Calculated properties

1. thortveitite-type manganese pyrovanadate, neutral vanadium vacancy (Vac_{V}), 33-atom host supercell: RPBE (remark: not the ground state) net spin moment of the cell 25 μB, largest spin moment on one atom 4.485 μB
2. GeSc2Te4(100) surface [I-4m2], d_slab = 11.7 Å: DFT (PBE) theoretical smallest direct gap 0.744 eV
3. L12 LaPd3 [Pm-3m], (111) surface, 9.6 Å film: DFT (PBE) (remark: doubtful: it includes the strain energy of another functional's geometry) surface energy 1.1 J/m2
4. silicon nitride, (0001)-cut slab, thickness ~7 Å, Sb replacing the outermost N atoms: r2SCAN meta-GGA electron affinity 3.6 eV
5. Mg2SnSiN4 [I-4]: PBE+D3 (remark: doubtful: it includes the strain energy of another functional's geometry) energy of formation -0.9 eV/atom
6. 2H-molybdenum ditelluride [P63/mmc], two-dimensional structure, layer number N = 1: PBE0@PBE theoretical band gap 2.3 eV; vs experiment: MoTe2 (P63/mmc): optical gap = 1.15 eV (film, 2 layers, 2 K, photoluminescence)
7. SnSi5C6 [P3m1]: DFT (PBEsol) bulk modulus 201 GPa
8. SnGe [Pmm2], (100) surface, 11.0 Å film, hydrogen-capped: DFT (PBE) electron affinity 4.2 eV
9. Ti2CTe2 [I4/mmm], two-dimensional structure, number of layers: 3: r2SCAN+rVV10 work function 4.6 eV
10. cadmium telluride, (110)-cut slab, thickness ~9 Å, S replacing the outermost Te atoms: r2SCAN meta-GGA electron affinity 4.3 eV
11. calcium diazenide(100) surface [I4/mmm], d_slab = 8.9 Å: DFT-LDA (remark: doubtful: it includes the strain energy of another functional's geometry) surface energy 0.8 J/m2
12. Tl3AsSe2S [Cm]: HSE06@PBE theoretical band gap 1.2 eV
13. B20 AlPt(001) surface [P213], d_slab = 4.9 Å: r2SCAN meta-GGA mean distance to the nearest neighbour 2.502 Å, distance between the film's outermost nuclei 3.088 Å, shortest distance between two atoms 2.480 Å
14. CuLuNI(11-20) surface [P3m1], d_slab = 7.4 Å: HSEsol electron affinity 2.3 eV
15. Ta3Ge5Si [C2], (001) surface, 6.8 Å film: r2SCAN meta-GGA (remark: doubtful: it includes the strain energy of another functional's geometry) surface energy 1.9 J/m2
16. B1 potassium chloride: DFT (PBEsol) volume 30 Å³/atom; vs experiment: volume = 30.94 Å³/atom (diffraction)